| compound | symmetry | system | observed | theory | remark | result |
|---|---|---|---|---|---|---|
| CoCuInSb | Pmn21 | As substituting for Sb, 12.5% As | - | optB86b-vdW | - | density of states within about 0.4 eV of the Fermi level 0.622 states/eV per atom |
| Ge2Si5 | Imm2, No. 44 | C_Ge center (site 4 of 4), substituted fraction x = 1/8 | - | DFT (r2SCAN) | - | lattice constant a 3.830 Å; lattice constant b 3.832 Å; lattice constant c 37.77 Å; mean distance from the doped site to its 4 nearest neighbours 2.007 Å; change in volume per atom -4.760 % |
| rutile (TiO2) | - | (110) face, d_slab = 6.4 Å | TiO2 (rutile, P42/mnm): electron affinity 4 eV (single crystal, derived from Au barrier height, assuming effective mass 9 m0, Au Schottky barrier) | DFT (PBEsol) | - | electron affinity 5.08 eV |
| TaNbW5Mo | R3m | neutral W vacancy (next to 1 Mo, 1 Nb, 3 Ta and 9 W), 32-atom cell, from the pure elements | - | DFT (r2SCAN) | - | formation energy 3.75 eV |
| hexagonal diamond (C) | - | (10-11) face, film thickness: 8.7 Å, termination: H | - | PBE0@PBE | - | electron affinity 0.42 eV |
| galena (PbS) | Fm-3m | neutral O interstitial, 32-atom cell, Pb-rich | - | DFT (PBE) | - | formation energy -0.24 eV |
| CuS2 | Pa-3, No. 205 | (001) face, d_slab = 5.7 Å | - | DFT (PBEsol) | - | density of states within about 0.2 eV of the Fermi level 0.826 states/eV per atom |
| CdSiP2 | - | (11-20)-oriented film, ≈8-Å-thick layer, indices in the ordered crystal's lattice basis | - | DFT (PBEsol) | - | electron affinity 4.67 eV |
| Hf7TiC4N4 | Pmm2, No. 25 | W_Hf center (site 5 of 5), substituted fraction x = 1/14 | - | PET-OMat-S (machine-learned potential) | - | substitution energy 3.31 eV |
| Cd2STe | P-4m2, No. 115 | As_Te center, substituted fraction x = 1/8 | - | DFT (PBE) | doubtful | substitution energy 1.39 eV |
| SnGeSe4 | P2/m, No. 10 | 2D slab, 2-layer | - | DFT-LDA | doubtful | density of states within about 0.2 eV of the Fermi level 0.151 states/eV per atom |
| cubic Mg2Sn | - | (111) face, d_slab = 15.7 Å | - | DFT-LDA | doubtful: it includes the strain energy of another functional's geometry | surface energy 0.53 J/m² |
| Ge3Si3N8 | R3, No. 146 | V_Si× center, relative to the pure elements, supercell of 28 atoms | - | RPBE | doubtful: it includes the strain energy of another functional's geometry | formation energy 8.91 eV |
| MnCoPdNi | Pmm2 | (110) surface, 8.6 Å film | - | AM05 | - | work function 4.63 eV |
| fcc Pd | - | - | - | DFT (r2SCAN) | - | density of states within about 0.4 eV of the Fermi level 1.758 states/eV per atom |
| zinc-blende InAs | F-43m, No. 216 | - | bulk modulus 57.9 GPa (from measured elastic constants) | DFT (PBE) | - | bulk modulus 49 GPa |
| InGaPAs | R3m | - | - | hybrid DFT (HSE06) | - | calculated band gap 0.48 eV |
| YAlO3 | Imma, No. 74 | La_Y center, substituted fraction x = 1/8 | - | MS2 | doubtful: it includes the strain energy of another functional's geometry | substitution energy 0.23 eV |
| Cd2Zn2Se3Te | Cm, No. 8 | - | - | DFT (PBEsol) | - | shortest distance between two atoms 2.473 Å |
| Pb2MgSeTe2 | P3m1, No. 156 | - | - | hybrid DFT (HSE06) | - | calculated widest gap near the Fermi level 0.782 eV; calculated gap between filled and empty levels 0.782 eV |
| TiSiO4 | Cmmm, No. 65 | - | - | DFT-LDA | - | lattice constant a 6.189 Å; lattice constant b 6.239 Å; lattice constant c 2.764 Å |
| Ni3S4 | I41/amd, No. 141 | Mg_Ni center (4-fold site), substituted fraction x = 1/12 | - | DFT (PBEsol) | - | density of states within about 0.4 eV of the Fermi level 0.611 states/eV per atom |
| Sc2InN3 | Immm, No. 71 | (001) face, d_slab = 19.2 Å | - | WC | - | electron affinity 3.01 eV |
| Zr2Ag | I4/mmm | (001) surface, 17.9 Å film | - | DFT (r2SCAN) | doubtful: it includes the strain energy of another functional's geometry | surface energy 2.41 J/m² |
| VCoSi | I-4m2, No. 119 | Hf_V center, at a (001) biaxial strain of -1% (ordered structure's axes), site fraction 1/8 | - | DFT (PBEsol) | - | substitution energy 0.42 eV |
| SnSi5 | I-4m2, No. 119 | (100) face, film thickness: 4.0 Å, termination: H | - | DFT (PBEsol) | - | surface energy relative to the bulk and H2 molecules 0.196 J/m² |
| Ru2ZnGe | P4/mmm, No. 123 | (110) face, d_slab = 8.4 Å | - | r²SCAN+rVV10 | doubtful: it includes the strain energy of another functional's geometry | surface energy 2.05 J/m² |
| wurtzite AlN | P63mc | (10-10) surface, 21.4 Å film | bulk AlN (2H, P63mc): band gap 6.2 eV (direct) | HSE06@PBE | - | calculated smallest direct gap 4.210 eV |
| BiSbTe3 | P2/m, No. 10 | - | - | PBE+D3(BJ) | doubtful: the gap is so narrow that the bands may be crossed or inverted | calculated smallest direct gap 0.090 eV |
| NbWCN | Pmm2, No. 25 | V_C× center, relative to the pure elements, supercell of 32 atoms | - | DFT (r2SCAN) | - | formation energy 3.07 eV |
| Co3PdGeSi3 | R3, No. 146 | - | - | DFT (r2SCAN) | - | density of states within about 0.4 eV of the Fermi level 0.359 states/eV per atom |
| PdTe2 | P-3m1, No. 164 | (10-10) face, d_slab = 14.2 Å | - | DFT (r2SCAN) | doubtful: it includes the strain energy of another functional's geometry | surface energy 0.40 J/m² |